Simulation summary

crystal & space group & case & functional & remark & total magnetic moment per atom [μB per atom] & lab value \\
\hline
Pb2Fe2OS2F2 & I4/mmm & at 6 GPa & r2SCAN & doubtful: two programs disagree under PBEsol & 0.9 & - \\
Ir7 Mn1 & Fm$\bar{3}$m & - & MS0 & not the ground state & 0.4 & - \\
C2 Cd1 Ni1 O6 & R$\bar{3}$ & - & r2SCAN+rVV10 & - & 0.2 & - \\
Cu7 V1 & Fm$\bar{3}$m & - & r2SCAN+rVV10 & - & 0.4 & - \\
Co2 Nb1 Zn1 & Fm$\bar{3}$m & - & optB88-vdW & - & 0.2 & - \\
GdGa3O6 & R3 & -1.2% uniaxial strain along [0001] & PBEsol & - & 0.7 & - \\
L12 FePd3 & Pm-3m & - & r2SCAN+SOC & - & 1.1 & saturation moment per atom 1 μB (Cu3Au type, approximate value) \\
Bi2 Br1 O4 Tm1 & P4/mmm & +1.5% biaxial strain in the (001) plane & r2SCAN & - & 0.2 & - \\
MnRhBi & F-43m & - & r2SCAN+rVV10 & - & 1.3 & - \\
VO$_{2}$(R) & - & on the lattice of CrO2 & vdW-DF-C09 & - & 0.3 & - \\
Cu2 Ge1 O4 & Fddd & +2% biaxial strain in the (110) plane & HISS & - & 0.0 & - \\
I3 Mo1 & C2/m & - & BEEF-vdW & - & 0.0 & - \\
Mn4HgSTe4 & R3m & - & PBEsol & not the ground state & 1.9 & - \\
wolframite-type NiWO$_{4}$ & - & +3% biaxial strain in the (100) plane & BLYP+U & not the ground state & 0.3 & - \\
Au2 Ti1 & I4/mmm & +2.4% uniaxial strain along [100], other dimensions held & PBEsol & - & 0.1 & - \\
MnBeZn2O4 & I-42m & -0.8% uniaxial strain along [110] & r2SCAN+rVV10 & - & 0.6 & - \\
Bi1 Fe1 O6 Pb1 Sr1 & F$\bar{4}$3m & on the lattice of SrPbFeNbO6 & HSE06 & - & 0.5 & - \\
F1 Mn1 Se1 & P3m1 & +0.75% shear strain between [11-20] and [1-100] & MS-PBEl & - & 1.3 & - \\
B19 TiAu & - & -1% biaxial strain in the (100) plane & PBEsol & - & 0.2 & - \\
L10 MnPd & - & -2.25% uniaxial strain along [110], other dimensions held & TM & - & 0.0 & - \\
Ni1 O6 Ru1 Sr1 & P312 & - & HSE06 & - & 0.2 & - \\
Ag1 Fe1 Sb1 & P4/nmm & - & HISS & - & 1.0 & - \\
Fe1 Na1 O6 Pb2 & R3 & - & PBEsol & - & 0.2 & - \\
Heusler MnFe$_{2}$Si & - & +0.75% uniaxial strain along [001] & AM05 & - & 0.7 & unstrained MnFe2Si (Fm-3m): saturation moment per atom 0.4625 μB (2 K, spontaneous magnetization) \\
Fe1 Ga2 N3 Zr6 & C2/m & - & HSEsol & - & 0.2 & - \\
TiP & P-6m2 & - & r2SCAN+SOC & - & 0.4 & - \\
stannite Cu$_{2}$MnSnS$_{4}$ & - & +1.5% biaxial strain in the (110) plane & r2SCAN+rVV10 & - & 0.6 & unstrained Cu2MnSnS4 (I-42m): saturation moment per atom 0.5875 μB (in a saturating field, 1.4 K, vibrating-sample magnetometry) \\
Au5 Cr1 & Cmmm & -1.5% biaxial strain in the (001) plane & HSE06 & - & 0.0 & - \\
Co1 H6 Pt1 & R$\bar{3}$ & - & mBEEF & - & 0.1 & - \\
Fe6 Si1 Zn1 & P4/mmm & - & PBEsol+SOC & - & 1.6 & - \\
ordered MnIn$_{0.5}$Ga$_{0.5}$ & P4/mmm & on the lattice of Ti2InGa & HSE06 & - & 2.1 & - \\
D019 Fe$_{3}$Sn & - & +2.4% biaxial strain in the (0001) plane & SCAN+rVV10 & - & 2.0 & unstrained Fe3Sn (P63/mmc): saturation moment per atom 1.7 μB (single crystal, 2 K, SQUID magnetometry) \\